{"formula": "GeCSi6", "sg": "Cm", "xc": "SevenNet-l3i5 (machine-learned potential)", "cell volume per atom [Å³/atom]": 18.4}
{"formula": "zinc-blende SiGe", "sg": "F-43m", "xc": "PET-MAD-S 1.6 (machine-learned potential)", "cell volume per atom [Å³/atom]": 21.4}
{"formula": "ordered PbHf0.5Ti0.5O3", "sg": "I4mm", "xc": "PET-OMat-S (machine-learned potential)", "cell volume per atom [Å³/atom]": 13.7}
{"formula": "SiO2", "sg": "Pna21", "experimental value": "SiO2 (P3221): volume 12.56 Å³/atom (diffraction)", "xc": "DFT-PBE", "cell volume per atom [Å³/atom]": 15.5}